{"compound": "Ba2SrAl2As4", "space_group": "C2/m, monoclinic", "method": "HSE03", "computed smallest direct gap [eV]": 0.741}
{"compound": "Ga7N3Sb4", "space_group": "R3, rhombohedral", "method": "AM05", "density of states within about 0.4 eV of the Fermi level [states/eV per atom]": 0.187}
{"compound": "Ba2NaAuO4", "space_group": "P4/mmm, tetragonal", "method": "SCAN+rVV10", "remark": "doubtful", "mean electron mass [m_e]": 0.72}
{"compound": "TaZrN2", "space_group": "P-62m", "system": "on the lattice of TaNbN2", "method": "r²SCAN", "phonon-limited resistivity at 300 K [μΩ cm]": 21.9}
{"compound": "Rb2InScS4", "space_group": "P2/m, monoclinic", "method": "r²SCAN", "lowest optical phonon at the zone centre (negative if imaginary) [cm⁻¹]": 62.33, "mean electronic relative permittivity": 5.160, "long-wavelength refractive index (mean over directions)": 2.272}
{"compound": "RbBiIn2Cl6", "space_group": "R3, rhombohedral", "method": "DD-r2SCANH", "computed smallest direct gap [eV]": 4.752}
{"compound": "ordered Si0.5Sn0.5", "space_group": "Imm2, orthorhombic", "system": "-4.5% uniaxial strain along [001]", "method": "GGA-PBEsol", "energy relative to the unstrained cell [meV/atom]": 12.02, "uniaxial stress, positive in tension [GPa]": -2.825}
{"compound": "TiS", "space_group": "P-62m, hexagonal", "method": "r²SCAN", "computed band gap [eV]": 0.00}
{"compound": "FeSi2", "space_group": "P4/mmm, tetragonal", "method": "HSEsol", "volume [Å³/atom]": 11.8, "measured": "volume 12.88 Å³/atom (diffraction)"}
{"compound": "Nb3Fe", "space_group": "Fm-3m, cubic", "system": "on the lattice of Nb3Ru", "method": "GGA-PBEsol", "density of states within about 0.2 eV of the Fermi level [states/eV per atom]": 0.728, "mean Fermi velocity [10⁵ m/s]": 3.978, "largest spin moment on one atom [μB]": 0.000}
{"compound": "KHBr2", "space_group": "R-3m, rhombohedral", "method": "r²SCAN", "remark": "without LO-TO splitting", "top optical phonon [cm-1]": 836}
{"compound": "Mg2CdZn3Te6", "space_group": "P3m1, trigonal", "system": "+2.4% biaxial strain in the (0001) plane, other dimensions held", "method": "GGA-PBEsol", "computed smallest direct gap [eV]": 1.006}
{"compound": "CuSn2", "space_group": "Fm-3m, cubic", "method": "GGA-PBEsol", "remark": "doubtful", "density of states within about 0.2 eV of the Fermi level [states/eV per atom]": 0.500, "mean Fermi velocity [10⁵ m/s]": 10.73}
{"compound": "NiLa3O", "space_group": "Pm-3m, cubic", "method": "HSE12s", "bulk modulus [GPa]": 70}
{"compound": "CuYSe2", "space_group": "P3m1, trigonal", "method": "optB88-vdW", "energy of formation [eV/atom]": -1.03}
{"compound": "Ca2AuO2Br", "space_group": "R-3m, rhombohedral", "system": "-4.5% biaxial strain in the (0001) plane, other dimensions held", "method": "GGA-PBEsol", "static permittivity": 8.3}
{"compound": "AlGa2Ge", "space_group": "P4/mmm, tetragonal", "method": "r²SCAN", "resistivity times mean free path, ρλ (along c) [10⁻¹⁶ Ω m²]": 5.408}
{"compound": "CaTiO3", "space_group": "R-3, rhombohedral", "method": "MACE-MPA-0 (machine-learned potential)", "volume [Å³/atom]": 12.4, "measured": "CaTiO3 (Pnma): volume 11.18 Å³/atom (298 K, diffraction)"}
{"compound": "Sb3GaAlN5", "space_group": "R3m, rhombohedral", "method": "r²SCAN", "density of states within about 0.2 eV of the Fermi level [states/eV per atom]": 0.264}
{"compound": "Nb2AgC", "space_group": "R-3m, rhombohedral", "method": "SevenNet-0 (machine-learned potential)", "bulk modulus [GPa]": 130}
{"compound": "Y2RuSi", "space_group": "P4/mmm, tetragonal", "system": "on the lattice of Y2RuAl", "method": "r²SCAN", "resistivity times mean free path, ρλ (in the basal plane) [10⁻¹⁶ Ω m²]": 16.13, "resistivity times mean free path, ρλ (along c) [10⁻¹⁶ Ω m²]": 11.71}
{"compound": "Ni3Pd", "space_group": "I4/mmm", "system": "on the lattice of Pt3Pd", "method": "LDA", "density of states within about 0.2 eV of the Fermi level [states/eV per atom]": 2.281, "mean Fermi velocity [10⁵ m/s]": 1.887, "spin polarisation near the Fermi level [%]": -83.16, "largest spin moment on one atom [μB]": 0.807}
{"compound": "NaCuSe", "space_group": "Cmcm", "system": "at 2 GPa", "method": "r²SCAN", "lowest optical phonon at the zone centre (negative if imaginary) [cm⁻¹]": 51.15, "mean electronic relative permittivity": 5.989, "long-wavelength refractive index (mean over directions)": 2.447}
{"compound": "PtCuPSe2", "space_group": "Cmc2_1, orthorhombic", "method": "HLE17", "density of states within about 0.2 eV of the Fermi level [states/eV per atom]": 0.138}